Within PBE+D4, InGa3Se2S2 in P3m1, trigonal (at 2 GPa) is found to have a hole mass (harmonic mean over directions) of 0.263 m_e.
GeSiO4 in Cmmm, orthorhombic (at 8 GPa) was studied in PBE, where its static dielectric constant equals 12.1.
K2PtC2 in P-3m1 (+3% biaxial strain in the (11-20) plane) was studied in PBEsol (remark: doubtful), where its energy relative to the unstrained cell equals 22.13 meV/atom.
Within PBE+D3(BJ), CuSn2Zn3O6 in Pmm2, orthorhombic (at 6 GPa) is found to have a calculated band gap of 0.00 eV.
Within PBEsol, HgSnMgO3 in Pmm2, orthorhombic (at 12 GPa) is found to have a volume of 12.3 Å³/atom.
Within LDA, a 2D sheet of WPI (ε_biax = +3% in plane) (remark: doubtful) is found to have a density of states within about 0.2 eV of the Fermi level of 0.410 states/eV per atom.
Within MACE-MPA-0 (machine-learned potential), Pt4SiGe3 in I4mm, tetragonal is found to have a volume of 15.8 Å³/atom.
When HfN (Fm-3m) is measured, the volume is 11.53 Å³/atom (diffraction). rock-salt hafnium(III) nitride was studied in PBE, where its volume equals 11.7 Å³/atom.